With PET-OMat-S (machine-learned potential), we obtain for Pd1 Si6 Sr2 Zn1 (space group Cm, No. 8) an average volume per atom of 19.2 A^3/atom.

Calculations on Mg1 S2 Sn1 (space group P4mm, No. 99) (at 2 GPa) with rVV10 yield an average volume per atom of 23.7 A^3/atom.

Calculations on O6 Sn1 Sr2 Ti1 (space group Fm-3m, No. 225) (at 6 GPa) with PBE yield an average volume per atom of 12.6 A^3/atom.

With vdW-DF-C09, we obtain for Cu5 S4 Se1 (space group R3m, No. 160) an average volume per atom of 17.9 A^3/atom.

Calculations on Al1 N4 Sc2 Y1 (space group Pm, No. 6) with PET-OMAD-S (machine-learned potential) yield an average volume per atom of 13.4 A^3/atom.

With Stillinger-Weber (force field), we obtain for Hg2 Se1 Te4 Zn3 (space group Imm2, No. 44) (-1.5% biaxial strain in the (001) plane) an average volume per atom of 28.9 A^3/atom.

With LDA+U, we obtain for CoCl2 (space group P-3m1) an average volume per atom of 19.3 A^3/atom. When CoCl2 (R-3m) is measured, the volume is 21.09 Å³/atom (diffraction).

With PET-MAD-S 1.6 (machine-learned potential), we obtain for Al1 Bi5 Ga4 (space group I-4, No. 82) an average volume per atom of 32.2 A^3/atom.

With PBE+D3(BJ), we obtain for In2 S3 (space group R-3m, No. 166) an average volume per atom of 22.1 A^3/atom. Experiment gives In2 S3 (R-3c) a volume of 21.83 Å³/atom (diffraction).

Calculations on Ge8 S1 Se7 (space group Cm, No. 8) with rev-vdW-DF2 yield an average volume per atom of 23.3 A^3/atom.

Calculations on Cs2 Nb1 O6 Ta1 (space group Fm-3m, No. 225) with LAK yield an average volume per atom of 14.4 A^3/atom.

With PBEsol, we obtain for Ge1 Hg1 Sb2 (space group R3m, No. 160) (+1.6% uniaxial strain along [0001]) an average volume per atom of 31.8 A^3/atom.

With MACE-MPA-0 (machine-learned potential), we obtain for Co3PtSi4 (space group R3) an average volume per atom of 11.7 A^3/atom.

With LDA, we obtain for MgZrBi2 (space group R-3m) an average volume per atom of 26.3 A^3/atom.

Calculations on MgZnO2 (space group Cm) with rigid-ion Morse (force field) yield an average volume per atom of 11.8 A^3/atom.

With MACE-MPA-0+D3(BJ) (machine-learned potential), we obtain for Ga2SeS (space group P63mc) (+1.5% biaxial strain in the (0001) plane) an average volume per atom of 24.1 A^3/atom.

With LDA, we obtain for O2 Sn1 Zn1 (space group P4mm, No. 99) (at 6 GPa) an average volume per atom of 13.6 A^3/atom.

With PBE, we obtain for Ge2SnSiN4 (space group I-4) an average volume per atom of 14.5 A^3/atom.

Calculations on O4 Ti1 W1 (space group Pmmm, No. 47) (+1.5% biaxial strain in the (100) plane) with PBEsol yield an average volume per atom of 11.0 A^3/atom.

Calculations on Co2 Hf1 Si2 (space group I4/mmm, No. 139) (-0.8% biaxial strain in the (001) plane) with MACE-MPA-0 (machine-learned potential) yield an average volume per atom of 13.4 A^3/atom.

With PET-OMat-S (machine-learned potential), we obtain for Ag1 Mg2 Pd1 (space group P4/mmm, No. 123) (+1.2% biaxial strain in the (110) plane) an average volume per atom of 17.7 A^3/atom.

With PET-OMat-S+D3(BJ) (machine-learned potential), we obtain for Hf1 Se8 Ti2 Zr1 (space group C222, No. 21) an average volume per atom of 23.3 A^3/atom.

Calculations on C4 Nb1 Ta3 (space group C2/m, No. 12) (C2/m order with 46% unlike pairs) with PBE yield an average volume per atom of 11.2 A^3/atom.

With PBEsol, we obtain for Bi1 Li1 S2 (space group P4/mmm, No. 123) an average volume per atom of 21.1 A^3/atom.